1T-NiTe2 (P-3m1) by r2SCAN+rVV10 -> volume per atom 22.6 Å3/atom; vs experiment: volume = 22.94 Å³/atom (diffraction)
orthorhombic NaTaO3 (Pnma) by r2SCAN -> volume per atom 11.7 Å3/atom; vs experiment: volume = 12.54 Å³/atom (diffraction)
LaNi₂P₂ (I4/mmm) by r2SCAN -> total magnetic moment per atom 0.00 Bohr magnetons per atom
F₆HgSn (R3̄) by rev-vdW-DF2 -> volume per atom 15.2 Å3/atom
(001)-oriented CsF₂Tl surface (P2₁/m) by r2SCAN+rVV10 -> E_surf 0.20 J m⁻²
AlBa₂BiO₆ (Fm3̄m) by HSE06 -> calculated band gap Eg 1.29 eV
Mg2TiO3 (P63/mmc), (10-13) surface by r2SCAN (remark: may be polar) -> E_surf 1.94 J m⁻²
Nb₂Ni₃Pt₁₀ (C2/m) by PBE -> total magnetic moment per atom 0.00 Bohr magnetons per atom
ZrNF (Fmmm) by r2SCAN+rVV10 -> calculated Eg (direct) 2.60 eV
AcN₂Th (R3̄m) by PBE -> volume per atom 19.0 Å3/atom
rucklidgeite (PbBi2Te4) (R-3m) by vdW-DF3-opt2 -> volume per atom 34.3 Å3/atom
(101̄7)-oriented La₂NO surface (R3̄m) by r2SCAN -> vacuum work function 2.06 eV
(101̄0)-oriented BaBiNa surface (P6̄2m) by r2SCAN+rVV10 -> ionisation energy IE at the slab's level of DFT 2.74 eV, electron affinity χ at the slab's level of theory 1.86 eV
ClLaO₄W (Pnma) by r2SCAN+rVV10 -> density 6.37 g/cm3, energy above the convex hull of competing phases 10 meV/atom, E_coh 6.55 eV/atom
ZrO2: monoclinic ZrO2 with 1 C and 2 Y added, and 2 Zr removed, structure 6db395 by our DFT code (PBEsol) -> relative energy (starting structure = 0) -0.28 eV
O₅Ra₂Sc₂ (Pbam) by r2SCAN -> volume per atom 16.4 Å3/atom
P in Si(001) at −4% strain under Te at Δμ = −0.35 eV by r2SCAN -> surface energy σ 0.614 J m⁻², mean surface stress ⟨f⟩ -2.27 N/m, distance to the nearest boundary in the phase diagram 0.72 eV, E_segr -0.736 eV
(112̄2)-oriented PPtTm surface (P6̄m2) by r2SCAN -> vacuum work function 3.99 eV
strontium bromide (P3̄m1) by an estimate of Eu²⁺'s light (r2SCAN+U ΔSCF and a learned potential's force constants, scaled to measurement) -> estimated Eu²⁺ 5d–4f emission energy 2.93 eV
HoAuPb (F-43m) by r2SCAN (remark: 4f moments left out) -> total magnetic moment per atom 0.00 Bohr magnetons per atom
1000 nm Ga₁₉In₁₇N₃₆ layer (doping level 7E16/cm³) containing C impurities by VASP (HSE06 on PBE+U geometries) -> transition level referenced to the VBM 0.9045 eV, log₁₀ of the SRH-limited carrier lifetime -8.73 s, open-circuit voltage (VOC) 1.22 V, common logarithm of the dark current -12.5 A/cm²
AlN: AlN with 1 C and 2 O added, and 2 N removed, structure 745816 by our DFT code (PBEsol) -> relative energy (starting structure = 0) -0.04 eV
(001)-oriented Al₂Ba₃Ge₂ surface (Immm) by PET-MAD -> transition-state energy for NH₃ dissociation (MLIP energies and geometries) 0.32 eV, adsorption energy of intact NH₃ from a machine-learned potential, with geometries optimized by the same potential -0.53 eV, machine-learned force field (MLFF) energy of side-by-side NH₃ dissociation products at MLFF-optimized geometries -0.64 eV
HfO₂ with an O vacancy on a threefold site next to Ta and La (Δμ(O) = −2 eV) by HSE06 -> thermodynamic trap depth for the first electron 2.09 eV, vertical trap depth of the first electron 3.42 eV, correlation energy (U) 0.280 eV, binding energy 1.17 eV
B₂SSe (P3̄m1) by G₀W₀@r2SCAN -> calculated G0W0 band gap 3.10 eV
Al₂BeTe₄ (I4̄) by HSE06+D3 -> calculated band gap Eg 2.26 eV
AsH3 on a Ge–Ge dimer of Si(100) by PySCF (PBE-D3) -> binding energy of the intact adsorbate 0.653 eV, energy barrier for H migration 0.379 eV, Eb (dissociated molecule) 2.12 eV, energy of the intact adsorbate relative to the dissociated state 1.46 eV
(0001)-oriented ClHf₂IN₂ surface (P3̄m1) by r2SCAN+D4 -> E_surf 0.08 J m⁻²
CaPt₃ (Pm3̄m) by r2SCAN -> density 15.43 g/cm3, energy above the convex hull of competing phases 191 meV/atom, E_coh 5.41 eV/atom, N(EF) 1.00 per eV per atom
CuSe₂Y (P2/m) by r2SCAN+rVV10 -> density 5.67 g/cm3, energy above the convex hull of competing phases 9 meV/atom, E_coh 4.89 eV/atom; vs experiment: CuSe2Y (trigonal, P-3): density = 5.57 g/cm³ (X-ray)
Rb3BiBr6 (R-3) by r2SCAN+rVV10 -> density 3.85 g/cm3, energy above the convex hull of competing phases 41 meV/atom, E_coh 2.91 eV/atom; vs experiment: Rb3BiBr6 (phase not stated): density = 4.19 g/cm³ (single crystal)
strontium stannate (Imma) by r2SCAN+rVV10, averaged at 300 K -> average hole effective mass 1.77 m_0